First-principles data

RuIr$_6$Ni [P4/mmm] by r²SCAN => a-axis length 3.797 Å, lattice constant c 7.616 Å
Y$_3$GeTe$_2$ [C2/m], Hf at the Y position ($\mathrm{Hf_{Y}}$) (site 2 of 2), on 1 of 18 sublattice sites by r²SCAN => a-axis length 7.401 Å, cell length b 12.82 Å, lattice constant c 7.498 Å, doped-site bond distance d$_{avg}$, averaged over the 6 nearest neighbours 2.967 Å, per-atom volume change ΔV/V$_0$ -1.055 %
Zn$_2$SnGeAs$_4$ [I$\bar{4}$], Si at the Sn position ($\mathrm{Si_{Sn}}$), on 1 of 5 sublattice sites by r²SCAN => a-axis length 5.739 Å, lattice constant c 11.41 Å, doped-site bond distance d$_{avg}$, averaged over the 4 nearest neighbours 2.387 Å, per-atom volume change ΔV/V$_0$ -1.655 %
ZrRuCo$_2$B [P4/mmm] by r²SCAN => a-axis length 3.887 Å, lattice constant c 4.070 Å
Sb$_3$Te$_2$ [R$\bar{3}$m], P at the Te position ($\mathrm{P_{Te}}$), on 1 of 26 sublattice sites by r²SCAN => a-axis length 4.230 Å, lattice constant c 30.84 Å, doped-site bond distance d$_{avg}$, averaged over the 6 nearest neighbours 3.169 Å, per-atom volume change ΔV/V$_0$ -1.039 %
Ba$_2$Au$_2$SnAs [P$\bar{6}$m2] by r²SCAN => a-axis length 4.641 Å, lattice constant c 9.621 Å
Cs$_5$AgO$_2$Te [P4/mmm] by r²SCAN => a-axis length 5.983 Å, lattice constant c 9.923 Å, mass per unit volume 4.357 g/cm3, mean nearest-neighbor separation 2.778 Å, mean bond length at the Ag site for 2-fold coordination 2.013 Å
In8P2As3Sb3 [Cm], Pb substituting for In (site 1 of 8), 1 in 24 by r²SCAN => a-axis length 7.639 Å, cell length b 4.412 Å, lattice constant c 29.06 Å, doped-site bond distance d$_{avg}$, averaged over the 4 nearest neighbours 2.860 Å, per-atom volume change ΔV/V$_0$ 0.840 %
Cu2InAlO4 [Imm2], Zn substituting for In, 1 in 4 by r²SCAN => a-axis length 3.018 Å, cell length b 22.69 Å, lattice constant c 5.378 Å, doped-site bond distance d$_{avg}$, averaged over the 6 nearest neighbours 2.110 Å, per-atom volume change ΔV/V$_0$ -2.142 %
HfZrTi$_2$N$_4$ [R$\bar{3}$m] by r²SCAN => a-axis length 3.125 Å, lattice constant c 30.35 Å
MgAl$_2$O$_4$ spinel [Fd$\bar{3}$m], Ti at the Al position ($\mathrm{Ti_{Al}}$), on 1 of 16 sublattice sites by r²SCAN => a-axis length 8.116 Å, doped-site bond distance d$_{avg}$, averaged over the 6 nearest neighbours 2.036 Å, per-atom volume change ΔV/V$_0$ 1.158 %
Co2AuCuN [P4/mmm] by r²SCAN => a-axis length 3.760 Å, lattice constant c 4.056 Å, mass per unit volume 11.36 g/cm3, mean nearest-neighbor separation 2.065 Å, mean bond length at the Co site for 2-fold coordination 1.880 Å
ordered In$_{0.375}$Ga$_{0.625}$N [Cm] by r²SCAN => a-axis length 10.77 Å, cell length b 6.619 Å, lattice constant c 5.763 Å
rutile GeO$_2$ [P4$_2$/mnm], Rh at the Ge position ($\mathrm{Rh_{Ge}}$), on 1 of 16 sublattice sites by r²SCAN => a-axis length 4.415 Å, lattice constant c 2.888 Å, doped-site bond distance d$_{avg}$, averaged over the 6 nearest neighbours 1.956 Å, per-atom volume change ΔV/V$_0$ 0.824 %
Heusler MnCo$_2$Si, Cd at the Mn position ($\mathrm{Cd_{Mn}}$), doped with 12.5% cadmium by GGA-PBEsol => a-axis length 5.591 Å, doped-site bond distance d$_{avg}$, averaged over the 8 nearest neighbours 2.501 Å, per-atom volume change ΔV/V$_0$ 1.659 %
Ti$_2$AlC MAX phase, Zn at the Ti position ($\mathrm{Zn_{Ti}}$), on 1 of 16 sublattice sites by r²SCAN => a-axis length 3.052 Å, lattice constant c 13.73 Å, doped-site bond distance d$_{avg}$, averaged over the 3 nearest neighbours 2.224 Å, per-atom volume change ΔV/V$_0$ -0.128 %
Ni$_5$GeS$_2$ [I4/mmm] by r²SCAN+rVV10 => a-axis length 3.534 Å, lattice constant c 17.06 Å, mass per unit volume 6.704 g/cm3, mean nearest-neighbor separation 2.265 Å, average interlayer spacing 8.530 Å
CaMnAsH [P4/nmm] by GGA-PBEsol => a-axis length 3.784 Å, lattice constant c 8.135 Å, mass per unit volume 4.873 g/cm3, mean nearest-neighbor separation 2.310 Å, smallest interatomic separation 2.240 Å
MnAl [Pm$\bar{3}$m], Co at the Al position ($\mathrm{Co_{Al}}$), on 1 of 16 sublattice sites by r²SCAN => a-axis length 3.030 Å, doped-site bond distance d$_{avg}$, averaged over the 8 nearest neighbours 2.609 Å, per-atom volume change ΔV/V$_0$ -0.140 %
SrRu$_2$SiP [I4mm], Cu at the Ru position ($\mathrm{Cu_{Ru}}$), on 1 of 10 sublattice sites by GGA-PBEsol => a-axis length 4.083 Å, lattice constant c 10.33 Å, doped-site bond distance d$_{avg}$, averaged over the 4 nearest neighbours 2.415 Å, per-atom volume change ΔV/V$_0$ -0.390 %
Sc$_8$BiSb$_5$ [I$\bar{4}$], As at the Sb position ($\mathrm{As_{Sb}}$) (site 1 of 2), on 1 of 10 sublattice sites by r²SCAN => a-axis length 8.678 Å, lattice constant c 8.714 Å, doped-site bond distance d$_{avg}$, averaged over the 8 nearest neighbours 2.889 Å, per-atom volume change ΔV/V$_0$ -1.386 %
Ti2S3 [R-3], Co substituting for Ti (site 2 of 3), 1 in 12 by r²SCAN => a-axis length 5.958 Å, lattice constant c 17.28 Å, doped-site bond distance d$_{avg}$, averaged over the 6 nearest neighbours 2.444 Å, per-atom volume change ΔV/V$_0$ 0.111 %
TaNi$_2$Ga [Fm$\bar{3}$m] by r²SCAN => a-axis length 5.922 Å, mass per unit volume 11.77 g/cm3, mean nearest-neighbor separation 2.564 Å, smallest interatomic separation 2.564 Å [measured: a = 5.933 Å (Cu2MnAl type)]
AcZn2PN4 [I-42m], As substituting for N, 1 in 16 by r²SCAN => a-axis length 5.454 Å, lattice constant c 7.287 Å, average distance from the dopant site to its nearest neighbor 2.272 Å, per-atom volume change ΔV/V$_0$ 8.236 %
ordered In$_2$S$_{1.5}$Se$_{1.5}$ [Pm] by r²SCAN+D3(BJ) => a-axis length 9.712 Å, cell length b 3.872 Å, lattice constant c 13.64 Å, mass per unit volume 5.160 g/cm3, mean nearest-neighbor separation 2.555 Å, conventional unit cell angle β 96.34 °
Cs$_2$GeAs$_2$ [Ibam], Se at the As position ($\mathrm{Se_{As}}$), on 1 of 12 sublattice sites by HSE => a-axis length 7.713 Å, cell length b 14.68 Å, lattice constant c 6.711 Å, doped-site bond distance d$_{avg}$, averaged over the 2 nearest neighbours 2.836 Å, per-atom volume change ΔV/V$_0$ 0.745 %
YZrSb [I4/mmm] by r²SCAN => a-axis length 4.277 Å, lattice constant c 16.66 Å, mass per unit volume 6.579 g/cm3, mean nearest-neighbor separation 3.071 Å, mean bond length at the Sb site for 9-fold coordination 3.103 Å [measured: a = 4.245 Å (powder X-ray diffraction)]
ilmenite-type CoTiO$_3$ by r²SCAN => a-axis length 5.057 Å, lattice constant c 13.84 Å, mass per unit volume 5.034 g/cm3, mean nearest-neighbor separation 1.910 Å, mean bond length at the Ti site for 6-fold coordination 1.985 Å [measured: a = 5.064, c = 13.908 Å (ilmenite, 150 K, neutron powder diffraction), density 5 g/cm³ (rhombohedral, 298 K)]
Hf$_3$NbMo$_2$N$_6$ [R3], W at the Hf position ($\mathrm{W_{Hf}}$) (site 3 of 3), on 1 of 12 sublattice sites by r²SCAN => a-axis length 5.137 Å, lattice constant c 17.34 Å, doped-site bond distance d$_{avg}$, averaged over the 6 nearest neighbours 2.211 Å, per-atom volume change ΔV/V$_0$ -0.763 %
RbCaF$_3$ [P4/mbm], Sr at the Rb position ($\mathrm{Sr_{Rb}}$), on 1 of 6 sublattice sites by r²SCAN => a-axis length 6.253 Å, lattice constant c 4.476 Å, doped-site bond distance d$_{avg}$, averaged over the 12 nearest neighbours 2.938 Å, per-atom volume change ΔV/V$_0$ -0.081 %
InS [Pnnm], Te at the In position ($\mathrm{Te_{In}}$), on 1 of 16 sublattice sites by r²SCAN => a-axis length 4.614 Å, cell length b 10.72 Å, lattice constant c 4.057 Å, doped-site bond distance d$_{avg}$, averaged over the 4 nearest neighbours 2.830 Å, per-atom volume change ΔV/V$_0$ 1.032 %
Fe$_4$Co$_3$NiB$_4$ [Amm2], Ru at the Fe position ($\mathrm{Ru_{Fe}}$) (site 2 of 3), on 1 of 12 sublattice sites by GGA-PBEsol => a-axis length 7.009 Å, cell length b 4.174 Å, lattice constant c 7.055 Å, doped-site bond distance d$_{avg}$, averaged over the 15 nearest neighbours 2.483 Å, per-atom volume change ΔV/V$_0$ 1.232 %